Task: estimate the r2SCAN meta-GGA result for cubic Ba₂ZrSnO₆ (Fm3̄m, cubic).
Answer: volume 14.5 Å³ per atom

Task: estimate the r2SCAN meta-GGA result for tetragonal AuIn (P4/mmm, tetragonal) (+3% uniaxial strain along [001]).
Answer: volume 20.7 Å³ per atom

Task: estimate the r2SCAN meta-GGA result for tetragonal ordered CdS₀.₅Se₀.₅ (P4/mmm, tetragonal).
Answer: volume 21.6 Å³ per atom

Q: What does SevenNet-l3i5 (machine-learned potential) give for trigonal Ti₃Mo₃C₄Si₂ (P3m1, trigonal)?
A: The volume is 12.1 Å³ per atom.

Q: What does PBE+D3 give for Sn3SSe5 (R3) (-0.75% biaxial strain in the (0001) plane)?
A: The volume is 26.5 Å³ per atom.

Q: What does r2SCAN meta-GGA give for YAlSc8Ga2N12 (C2/m)?
A: The volume is 11.1 Å³ per atom.

Q: What does rSCAN give for Ti3Ta2Nb2N7 (R3m) (at 12 GPa)?
A: The volume is 9.8 Å³ per atom.

Task: estimate the DFT (PBEsol) result for CuPt-ordered Ga₀.₅Al₀.₅As (+0.75% uniaxial strain along [0001]).
Answer: volume 23.1 Å³ per atom

Q: What does rigid-ion Morse (force field) give for Mg2ZnO3 (P-3m1) (-2.4% biaxial strain in the (0001) plane)?
A: The volume is 9.1 Å³ per atom.

Q: What does DFT (PBEsol) give for monoclinic Zr₂Ta₃C₅ (C2/m, monoclinic) (+1.5% biaxial strain in the (001) plane)?
A: The volume is 11.8 Å³ per atom.

Task: estimate the GFN1-xTB (tight binding) result for Ga4PAs2Sb (R3m) (+2% biaxial strain in the (0001) plane).
Answer: volume 25.5 Å³ per atom

Q: What does DFT (PBE) give for monoclinic Mo₂S₃ (P2₁/m, monoclinic) (-1.2% biaxial strain in the (100) plane)?
A: The volume is 16.4 Å³ per atom.
In experiments on unstrained Mo2S3 (P21/m), the volume is 16.48 Å³/atom (diffraction).

Q: What does DFT-LDA give for trigonal In₂BNAs₂ (P3m1, trigonal) (at 4.5 GPa)?
A: The volume is 18.4 Å³ per atom.

Task: estimate the DFT (PBEsol) result for rhombohedral MgSnN₂ (R3m, rhombohedral) (+3% biaxial strain in the (11-20) plane).
Answer: volume 14.7 Å³ per atom

Task: estimate the DFT (PBE) result for cubic Na₃CaBiSe₄ (P4̄3m, cubic).
Answer: volume 32.6 Å³ per atom

Task: estimate the DFT (PBE) result for monoclinic ZnSnO₃ (C2/m, monoclinic) (+3% uniaxial strain along [001]).
Answer: volume 12.9 Å³ per atom

Task: estimate the r2SCAN meta-GGA result for SiSn (P63mc).
Answer: volume 27.2 Å³ per atom

Task: estimate the LAK result for Ruddlesden-Popper Sr2TiO4 (I4/mmm) (-2% biaxial strain in the (110) plane).
Answer: volume 13.6 Å³ per atom
Measurements on unstrained Sr2TiO4 (I4/mmm) find a volume of 13.58 Å³/atom (diffraction).

Task: estimate the DFT (PBE) result for BaSrHf2S6 (P-6m2).
Answer: volume 25.1 Å³ per atom

Q: What does DFT (PBEsol) give for BaPbZr2O6 (P4/mmm)?
A: The volume is 14.5 Å³ per atom.

Q: What does DFT (PBE) give for tetragonal BaIrAgIn₂ (I4mm, tetragonal)?
A: The volume is 26.2 Å³ per atom.

Task: estimate the MACE-MPA-0+D3(BJ) (machine-learned potential) result for CdHgTe2 (Pmn21).
Answer: volume 35.2 Å³ per atom

Q: What does PBE+D3(BJ) give for monoclinic In₂GaSe₃ (C2/m, monoclinic) (-1.5% biaxial strain in the (001) plane)?
A: The volume is 24.9 Å³ per atom.

Task: estimate the DFT (PBE) result for Na2Si2O5 (P4/mmm) (+0.5% biaxial strain in the (100) plane).
Answer: volume 9.9 Å³ per atom
When unstrained Na2Si2O5 (P21/c) is measured, the volume is 13.09 Å³/atom (diffraction).